DFT results

GGA-PBEsol run on PdTe2 in P-3m1 finished: a-axis lattice constant = 4.040 Å, lattice parameter c = 5.069 Å; vs lab value: a = 4.03, c = 5.12 Å (CdI2 type (C6))
BLYP run on cubic Yb in No. 225 finished: speed of sound for longitudinal waves = 2.07 km/s, transverse elastic wave velocity = 1.23 km/s, Debye characteristic temperature = 114 K; vs lab value: Yb (fcc, Fm-3m): longitudinal speed of sound 1820 m/s; Yb (phase not stated): Debye temperature 120 K (calorimetric, low-temperature limit)
HSE run on rhombohedral MnPSe3 in No. 148, r2SCAN+rVV10 optimized structure finished: calculated bandgap = 2.42 eV; vs lab value: band gap 2.29 eV (295 K, optical transmission)
HSE run on carlinite (Tl2S) finished: formation enthalpy = -0.37 eV/atom; vs lab value: Tl2S (anti-CdI2 type): formation enthalpy -97 kJ/mol
BLYP run on tetragonal Bi2O2Se in No. 139 finished: electronic contribution to the dielectric constant = 12.7; vs lab value: electronic permittivity 13.3 (single crystal, in the basal plane, infrared reflectivity fit)
HSEsol run on hexagonal PrNi5 in No. 191 finished: formation enthalpy = -0.24 eV/atom; vs lab value: formation enthalpy -160.6 kJ/mol (CaCu5 type)
optB88-vdW run on Fe2(SeO3)3 in P63/m finished: a-axis lattice constant = 7.876 Å, lattice parameter c = 7.404 Å; vs lab value: a = 7.872, c = 7.326 Å (single crystal, single-crystal X-ray diffraction)
vdW-DF-cx run on orthorhombic Ba2YCu3O7 finished: volume per atom = 13.1 Å³ per atom; vs lab value: volume 13.25 Å³/atom (diffraction)